Computed values

We ran PET-OMat-S (machine-learned potential) on Tl$_2$HSBr (space group P4mm) (remark: without LO-TO splitting) and found that its ω$_{max}$(Γ) is 2592 1/cm.
When Y$_2$GeS (space group R$\bar{3}$m) is calculated with DFT (LDA) (remark: without LO-TO splitting), the ω$_{max}$(Γ) is 269 1/cm.
We ran PET-MAD-S 1.6 (machine-learned potential) on RbLi2CuSe2 (space group I4mm) (remark: without LO-TO splitting) and found that its ω$_{max}$(Γ) is 337 1/cm.
When TaMoSi$_2$As$_2$ (space group P4mm) is calculated with DFT (PBEsol) (remark: without LO-TO splitting), the ω$_{max}$(Γ) is 437 1/cm.
We ran DFT (r2SCAN) on Cu2ZnGeTe4 (space group I-4) (-1% uniaxial strain along [100]) (remark: without LO-TO splitting) and found that its ω$_{max}$(Γ) is 215 1/cm.
When the Pt-Ag-Au compound Pt$_2$AgAu$_5$ (space group I4/mmm) (uniaxially strained by -1% along [110]) is calculated with DFT (PBEsol) (remark: without LO-TO splitting), the ω$_{max}$(Γ) is 179 1/cm.
We ran DFT (r2SCAN) on BaMg2N2 (space group P-3m1) (at 3 GPa) (remark: without LO-TO splitting) and found that its ω$_{max}$(Γ) is 514 1/cm.
We ran DFT (PBEsol) on WGe$_2$ (tungsten germanide) (space group P6$_2$22) (remark: without LO-TO splitting) and found that its ω$_{max}$(Γ) is 252 1/cm.
We ran SevenNet-0 (machine-learned potential) on AlB2-type YSi$_2$ (sheared by +2.4% between the [0001] and [1$\bar{1}$00] axes) (remark: without LO-TO splitting) and found that its ω$_{max}$(Γ) is 315 1/cm.
We ran PET-OMat-S (machine-learned potential) on the Mg-Pt-Ni-Al compound MgPtNiAl (space group F$\bar{4}$3m) (remark: without LO-TO splitting) and found that its ω$_{max}$(Γ) is 328 1/cm.
When ordered PbSe$_{0.8}$Te$_{0.2}$ (space group R3m) is calculated with DFT (r2SCAN) (remark: without LO-TO splitting), the ω$_{max}$(Γ) is 172 1/cm.
We ran DFT (r2SCAN) on BeZn$_5$S$_6$ (beryllium zinc sulfide) (space group P3m1) (remark: without LO-TO splitting) and found that its ω$_{max}$(Γ) is 590 1/cm.
When Ni (space group Pm$\bar{3}$n) is calculated with PET-OMat-S (machine-learned potential) (remark: without LO-TO splitting), the ω$_{max}$(Γ) is 401 1/cm.
We ran DFT (PBEsol) on RbCdInI$_6$ (rubidium cadmium indium iodide) (space group P312) (remark: without LO-TO splitting) and found that its ω$_{max}$(Γ) is 148 1/cm.
When Y2OH4 (space group R-3m) is calculated with HSEsol (remark: without LO-TO splitting), the ω$_{max}$(Γ) is 1533 1/cm.
When ThNF (space group R-3m) (+1.5% biaxial strain in the (0001) plane) is calculated with SevenNet-0 (machine-learned potential) (remark: without LO-TO splitting), the ω$_{max}$(Γ) is 547 1/cm.
When In3Al2P2As3 (space group R3m) is calculated with DFT (r2SCAN) (remark: without LO-TO splitting), the ω$_{max}$(Γ) is 435 1/cm.
When ZnIr$_2$Se$_4$ (zinc iridium selenide) (space group Fd$\bar{3}$m) is calculated with DFT (r2SCAN) (remark: without LO-TO splitting), the ω$_{max}$(Γ) is 250 1/cm.
When A15 V$_3$Pd is calculated with PET-OMAD-S (machine-learned potential) (remark: without LO-TO splitting), the ω$_{max}$(Γ) is 278 1/cm.
When RbNaCdSe$_2$ (rubidium sodium cadmium selenide) (space group I$\bar{4}$m2) is calculated with DFT (PBEsol) (remark: without LO-TO splitting), the ω$_{max}$(Γ) is 245 1/cm.
We ran PET-MAD-S 1.6 (machine-learned potential) on Au3CuAg2 (space group C2/m) (+1.5% uniaxial strain along [010]) (remark: without LO-TO splitting) and found that its ω$_{max}$(Γ) is 176 1/cm.
When InAlBSb3 (space group P3m1) is calculated with DFT (r2SCAN) (remark: without LO-TO splitting), the ω$_{max}$(Γ) is 525 1/cm.
We ran DFT (r2SCAN) on the Hf-Rh-Cu compound Hf$_2$RhCu$_3$ (space group P4mm) (under 4 GPa pressure) (remark: without LO-TO splitting) and found that its ω$_{max}$(Γ) is 213 1/cm.
When cubic CdS (space group F$\bar{4}$3m) (biaxially strained by +1% in the (111) plane) is calculated with DFT (r2SCAN) (remark: without LO-TO splitting), the ω$_{max}$(Γ) is 225 1/cm. When CdS (F-43m) is measured, the highest zone-centre phonon is 246 cm⁻¹ (film, 4.1 nm, 100 K, in situ resonant Raman).